crystal, symmetry, system, measured, theory, result
Mn₃Fe₉Rh(03-1) slab, P1, -, -, r2SCAN, surface energy 2.3 J/m²
chalcopyrite CaGeN₂, -, -, -, "the study of doping limits (r²SCAN, against HSE06's band edges)", n-type doping limit below the conduction-band bottom 1.42 eV
Li3PS4, Pmn21, -, -, HSE06, calculated least direct gap 3.91 eV
NaInSe₂, I-42d, -, NaInSe2 (R-3m): volume = 23.79 Å³/atom (diffraction), r²SCAN+rVV10, volume 29 Å³ per atom
Mg₃NF₃, Pm-3m, -, -, "r²SCAN+U, scaled to measurement", energy of Mn²⁺'s emission from r2SCAN+U 1.86 eV
Li₄Zr₃O₈(12-3) slab, P2/c, -, -, r2SCAN, ionization energy 5.8 eV
tetragonal SrSnO3, I4/mcm, -, SrSnO3 (Pnma): volume = 13.13 Å³/atom (diffraction), r2SCAN, volume 13 Å³ per atom
Ti4GeSi7, I212121, interstitial F, -, r2SCAN, binding energy of one added F atom 0.61 eV; volume that one added F atom takes up 14.8 Å³; change of the cell's net moment with one F atom added 0.00 μB
SmAlGe2O7, P21/c, (10-4) surface, -, r2SCAN, surface energy 1.1 J/m²
Ta₃Zn₂N, P4₁32, "neutral nitrogen monovacancy, N-rich", -, r2SCAN, formation energy 4.0 eV
Ga₃AlP₄, P-43m, cadmium substituting for aluminum, -, "r²SCAN, against HSE06's band edges", "defect's acceptor level, above the valence-band top 0.20 eV; defect's deepest level, from the nearer band edge 0.20 eV"
Bi₂In₃O₈, Pm, -, -, r2SCAN, shear modulus 37 GPa; Young's modulus 99 GPa
BiRuTe, P21/c, -, -, G0W0 with spin-orbit coupling, calculated band gap 0.5 eV
Ag6ZnSn, Amm2, -, -, r2SCAN, shear modulus 21 GPa; Young's modulus 59 GPa
CaCu₂Sn₂, C2/m, -, -, r2SCAN, volume 21 Å³ per atom
MgAs₂O₆, P-31m, no spin, -, r²SCAN+U, formation energy -1.9 eV per atom
AgCuHgSiSe4, I-4, As on Se's site, -, "the study of a defect (r²SCAN, along one configuration coordinate)", room-temperature width of the acceptor's emission band 0.19 eV
OsAsSe, P2₁/c, -, -, r2SCAN, formation energy -0.3 eV per atom
V₂Cu(10-1) slab, P2₁/m, -, -, r2SCAN, work function 3.8 eV
AlTeI, P21/c, -, -, "the study of doping limits (r²SCAN+rVV10, against HSE06's band edges)", n-type doping limit below the conduction-band bottom 0.66 eV
perovskite-type LaRh₃B, -, -, -, r2SCAN, shear modulus 69 GPa; Young's modulus 183 GPa
Tl₇AlSb₈, F-43m, -, -, r²SCAN+rVV10, bulk modulus 40 GPa
Ba₁₅AgSn₈Te₂₄, P1, -, -, HSEsol, density 5.41 g/cm³; energy above competing phases 82 meV/atom
HfTeO5, C2/c, -, -, r²SCAN+rVV10, bulk modulus 215 GPa
Sr₃Al₃Ge₂SbO₁₄, P321, -, -, r2SCAN, bulk modulus 109 GPa
NaSr₆Nb(BO₃)₆, R-3, -, -, r2SCAN, shear modulus 40 GPa; Young's modulus 99 GPa
TiCo₅, Cmmm, -, -, r2SCAN, density 8.31 g/cm³; energy above competing phases 39 meV/atom; cohesive energy 4.82 eV/atom; states at Fermi level 0.64 per eV per atom
CaGa5, P6/mmm, (20-21) surface, -, r²SCAN+rVV10, work function 3.8 eV
Pr₃P₂Se(10-12) slab, P-3m1, -, -, the study of adsorption in HSE06 (starting from r²SCAN's structures), adsorption energy of H by HSE06 0.53 eV
Fe3Co3Si2, R3m, -, -, r2SCAN, "spin polarisation of the current, negative for the minority spin 100 %; lowest plasma frequency of any direction 4.64 eV; highest plasma frequency of any direction 5.34 eV; resistivity times mean free path 15.1 10⁻¹⁶ Ω m²; resistivity times mean free path, along the best axis 13.9 10⁻¹⁶ Ω m²; resistivity times mean free path, along the worst axis 18.1 10⁻¹⁶ Ω m²"
Mg₂InSbN₄, Pmn2₁, -, -, HSE06, calculated band gap 2.2 eV
Ca₂SnGe₂(211) slab, P4/mbm, -, -, r2SCAN, surface energy 0.7 J/m²